Computed values

compound; symmetry; case; method; remark; net magnetic moment [μB/atom]; lab value
VBSbO; P4/nmm; -; r2SCAN; -; 0.7; -
D03 Fe3Ge; -; FM; PBEsol; -; 1.3; Fe3Ge (Fm-3m): saturation moment per atom = 1.323 μB (saturation magnetisation)
BaFeO6Te; P312; -; r2SCAN+SOC; -; 0.2; -
Cr2Na4O5; Fddd; -; PBE+U; -; 0.0; -
FePd3Au; Cmcm; -; r2SCAN; -; 0.8; -
TiMnIr; Imma; -; PBEsol; -; 0.0; -
MnPt4Zn; P4/mmm; -; PBEsol+SOC; not the ground state; 0.6; -
V4Se7S; P3m1; spins ferromagnetic; HSE06+D3(BJ); -; 0.4; -
Mn2W5; C2/m; on the lattice of V2W5; PBEsol; -; 0.3; -
CoNi4Sn3Y2; P-4m2; -; PBEsol+SOC; doubtful; 0.2; -
Cu3Ge2O6Zn; P4mm; -; rVV10; doubtful; 0.0; -
Au2CoSn; F-43m; -; HSEsol; -; 0.5; -
MnNiRhTa; I-4m2; uniaxial [001] strain of -0.75%; HSE06; doubtful: it relaxed to a cell whose proportions differ from the given one's by over 8%; 0.0; -
ordered NiIr2Ga0.5Al0.5; P4/mmm; -; r2SCAN-L; -; 0.4; -
CoFe6Mn2Ni3; P4mm; -; r2SCAN; -; 2.1; -
C8H32B6CrO2; P21/c; at 4.5 GPa; TASK; "not the ground state; doubtful: the run may have ended in a false, metastable or unconverged electronic or spin state"; 0.0; -